SiCCl₄F₄ (space group P4̄3m) by r²SCAN+rVV10 → calculated smallest direct band-gap energy E_g,dir 4.76 eV
BiSeI (bismuth selenoiodide) (space group P3m1) by HSE06+D3 → calculated smallest direct band-gap energy E_g,dir 1.95 eV, calculated fundamental gap including spin–orbit effects 0.75 eV, density 7.09 g/cc, formation energy with respect to competing phases 25 meV per atom; vs expt.: BiSeI (Pnma): smallest direct gap 1.39 eV (film, room-temperature photoluminescence peak), density 7.16 g/cm³ (298 K, X-ray); BiSeI (SbSI type, Pnma): band gap 1.32 eV
TlAgS (thallium silver sulfide) (space group Pnma) by DFT-HSE06 → calculated smallest direct band-gap energy E_g,dir 1.40 eV
KLi₂NbO₄ (potassium lithium niobium oxide) (space group Cc) by r²SCANh → calculated smallest direct band-gap energy E_g,dir 6.28 eV, density 3.23 g/cc, formation energy with respect to competing phases 48 meV per atom
Mg(HSO₄)₂ (magnesium hydrogen sulfate) (space group P2₁/c) by HSE06+D3 → calculated smallest direct band-gap energy E_g,dir 8.19 eV, density 2.50 g/cc, formation energy with respect to competing phases 9 meV per atom
ThTeCl2 (space group Pnma) by DFT-HSE06 → calculated smallest direct band-gap energy E_g,dir 2.33 eV
Cs₂TlCuF₆ (cesium thallium copper fluoride) (space group Fm3̄m) by HSE06+D3 → calculated smallest direct band-gap energy E_g,dir 2.04 eV, density 5.84 g/cc
K₃O(N₃) (space group Cc) by r²SCAN+rVV10 → calculated smallest direct band-gap energy E_g,dir 1.91 eV
LiTl2O2F3 (space group R-3m) by DFT-HSE06 → calculated smallest direct band-gap energy E_g,dir 1.80 eV
Mg(OH)₂·H₂O (space group P2₁) by r²SCAN+D3 → calculated smallest direct band-gap energy E_g,dir 4.65 eV
PbSn₄Te₅ (lead tin telluride) (space group I4/mmm) by DFT-HSE06 → calculated smallest direct band-gap energy E_g,dir 0.35 eV
Li₂HfO₃ (lithium hafnate) (space group Immm) by DFT-HSE06 → calculated smallest direct band-gap energy E_g,dir 5.74 eV
Sb₂O₃ (antimony(III) oxide) (space group I4₁cd) by DFT-HSE06 → calculated smallest direct band-gap energy E_g,dir 3.82 eV, calculated fundamental gap including spin–orbit effects 3.79 eV; vs expt.: Sb2O3 (orthorhombic, Pccn): optical gap 3.3 eV; Sb2O3 (phase not stated): band gap 4.2 eV
BeMnSe₂ (beryllium manganese selenide) (space group I4̄2d) by DFT-HSE06 → calculated smallest direct band-gap energy E_g,dir 3.49 eV
Na3B4N5 (space group P-6) by DFT-r2SCAN → calculated smallest direct band-gap energy E_g,dir 1.50 eV
MgTeS₃O₁₂ (space group R3) by DFT-HSE06 → calculated smallest direct band-gap energy E_g,dir 4.99 eV
BaAc₂Si₂O₈ (space group R3̄) by DFT-r2SCAN → calculated smallest direct band-gap energy E_g,dir 5.04 eV
BaReO₃N (space group P4₁) by DFT-HSE06 → calculated smallest direct band-gap energy E_g,dir 4.71 eV, calculated fundamental gap including spin–orbit effects 4.67 eV, density 6.21 g/cc
Li₂TiF₆ (lithium hexafluorotitanate) (space group P3̄1m) by DFT-r2SCAN → calculated smallest direct band-gap energy E_g,dir 5.33 eV
ordered Mg₀.₅Zn₀.₅S (space group Pna2₁) by DFT-HSE06 → calculated smallest direct band-gap energy E_g,dir 4.08 eV
NaHF₂ (sodium hydrogen difluoride) (space group R3̄m) by DFT-HSE06 → calculated smallest direct band-gap energy E_g,dir 9.31 eV
NaGeVO4 (space group Pnma) by r²SCAN+U → calculated smallest direct band-gap energy E_g,dir 1.92 eV
Bi₂Ge₂Te₅ (space group P3m1) by DFT-HSE06 → calculated smallest direct band-gap energy E_g,dir 0.53 eV
PbBiOSF (space group Pnma) by DFT-HSE06 → calculated smallest direct band-gap energy E_g,dir 1.94 eV